First-principles data

## GaY3N4 (P-43m, No. 215)
DFT-PBE results
lowest zone-centre optic mode frequency (negative when imaginary): 145.2 cm⁻¹

## Bi2O3 (Fd-3m)
r²SCAN+D3(BJ) results
lowest zone-centre optic mode frequency (negative when imaginary): 36.38 cm⁻¹

## ZnCl2 (P42/nmc)
PBE+D3(BJ) results
lowest zone-centre optic mode frequency (negative when imaginary): 45.61 cm⁻¹
average ε_∞: 3.150
long-wavelength refractive index n_∞ averaged over polarisation directions: 1.775
optical birefringence (extraordinary minus ordinary): -0.076
experimental value: ZnCl2 (α, I-42d): refractive index 1.713 (at 589 nm, higher of two principal indices)

## WMoS4 (P-6m2), +1% biaxial strain in the (0001) plane
DFT (LDA) results
lowest zone-centre optic mode frequency (negative when imaginary): 34.04 cm⁻¹

## Mo3Fe3Sn2 (Amm2)
MACE-MPA-0 (machine-learned potential) results
lowest zone-centre optic mode frequency (negative when imaginary): 31.90 cm⁻¹

## CdSnSeTe (R3m, No. 160)
PET-OMat-S (machine-learned potential) results
lowest zone-centre optic mode frequency (negative when imaginary): 55.72 cm⁻¹

## Ru2NiSi6 (I4/mmm, No. 139)
PET-OMat-S (machine-learned potential) results
lowest zone-centre optic mode frequency (negative when imaginary): 94.63 cm⁻¹

## wurtzite gallium arsenide, +2% biaxial (10-10) strain at constant perpendicular cell length
PBEsol+D3 results
lowest zone-centre optic mode frequency (negative when imaginary): 56.20 cm⁻¹

## HfTiVN3 (I4mm)
PET-OMat-S (machine-learned potential) results
lowest zone-centre optic mode frequency (negative when imaginary): 136.2 cm⁻¹

## cubic perovskite SrTaO3 (Pm-3m, No. 221)
rev-vdW-DF2 results
lowest zone-centre optic mode frequency (negative when imaginary): 103.6 cm⁻¹

## Sc4Te (P-42_1c, No. 114)
PET-OMat-S (machine-learned potential) results
lowest zone-centre optic mode frequency (negative when imaginary): 65.48 cm⁻¹

## PbZnSSe (Pmm2, No. 25)
PET-OMat-S (machine-learned potential) results
lowest zone-centre optic mode frequency (negative when imaginary): -99.20 cm⁻¹

## Lu2F3Cl3 (P-6m2, No. 187)
DFT-PBEsol results
lowest zone-centre optic mode frequency (negative when imaginary): -143.7 cm⁻¹

## ordered AlP0.25As0.75 (P3m1, No. 156)
GFN1-xTB (tight binding) results
lowest zone-centre optic mode frequency (negative when imaginary): 40.38 cm⁻¹

## Li2NiZrO4 (C2/m, No. 12)
rigid-ion Morse (force field) results
lowest zone-centre optic mode frequency (negative when imaginary): 111.1 cm⁻¹

## tetragonal SrC2 (I4/mmm)
DFT-r2SCAN results
lowest zone-centre optic mode frequency (negative when imaginary): 196.5 cm⁻¹

## ordered Cd0.2Mg0.8S0.6Se0.4 (R3m, No. 160)
PET-MAD-S 1.6 (machine-learned potential) results
lowest zone-centre optic mode frequency (negative when imaginary): 38.20 cm⁻¹

## PbMgSeTe (R3m, No. 160)
PET-OMat-S (machine-learned potential) results
lowest zone-centre optic mode frequency (negative when imaginary): 58.11 cm⁻¹

## SrCaZr2O6 (P4/mmm)
DFT-PBE results
lowest zone-centre optic mode frequency (negative when imaginary): -149.7 cm⁻¹

## LaIrPb3 (I4mm, No. 107)
DFT-PBE results
lowest zone-centre optic mode frequency (negative when imaginary): 40.50 cm⁻¹

## HfZrTi2Se8 (Pmm2)
MACE-MPA-0 (machine-learned potential) results
lowest zone-centre optic mode frequency (negative when imaginary): -40.72 cm⁻¹

## LiCaAgAl (F-43m), at 7.5 GPa
DFT-PBE results
lowest zone-centre optic mode frequency (negative when imaginary): 151.8 cm⁻¹

## zinc-blende ZnSe (F-43m, No. 216), -2.25% biaxial (110) strain at constant perpendicular cell length
DFT-PBEsol results
lowest zone-centre optic mode frequency (negative when imaginary): 224.9 cm⁻¹
average ε_∞: 7.321
long-wavelength refractive index n_∞ averaged over polarisation directions: 2.706
experimental value: unstrained ZnSe (F-43m): electronic permittivity 5.9, refractive index 2.4 (at 2500 nm)

## InLiO (P4/mmm, No. 123), under 7.5 GPa
DFT-PBEsol results
lowest zone-centre optic mode frequency (negative when imaginary): 74.61 cm⁻¹

## AgCu2Al (P3m1, No. 156)
PET-MAD-S 1.6 (machine-learned potential) results
lowest zone-centre optic mode frequency (negative when imaginary): 42.33 cm⁻¹

## defect chalcopyrite mercury thiogallate, +1.5% isotropic strain within the (001) plane
DFT-PBEsol results
lowest zone-centre optic mode frequency (negative when imaginary): 56.60 cm⁻¹
average ε_∞: 6.890
long-wavelength refractive index n_∞ averaged over polarisation directions: 2.625
experimental value: unstrained HgGa2S4 (I-4): refractive index 2.5796 (single crystal, at 650 nm, in the basal plane)

## B2NP (R3m, No. 160), +2% biaxial (0001) strain at constant perpendicular cell length
DFT-PBE results
lowest zone-centre optic mode frequency (negative when imaginary): 296.0 cm⁻¹

## Ti3MoSi3Ge (Pm, No. 6)
PET-MAD-S 1.6 (machine-learned potential) results
lowest zone-centre optic mode frequency (negative when imaginary): 118.2 cm⁻¹

## RhAl2 (Fm-3m, No. 225), keeping the PtAl2 lattice
DFT-r2SCAN results
lowest zone-centre optic mode frequency (negative when imaginary): 231.5 cm⁻¹

## ordered Mg0.75Zn0.25O (Cmmm, No. 65), uniaxial [010] strain of -1.6%
DFT-PBEsol results
lowest zone-centre optic mode frequency (negative when imaginary): 145.2 cm⁻¹

## Hf3MoN4 (Cmmm, No. 65)
DFT-PBEsol results
lowest zone-centre optic mode frequency (negative when imaginary): -32.91 cm⁻¹

## alpha-diplatinum silicide, +0.8% isotropic strain within the (110) plane
PET-MAD-S 1.6 (machine-learned potential) results
lowest zone-centre optic mode frequency (negative when imaginary): 145.8 cm⁻¹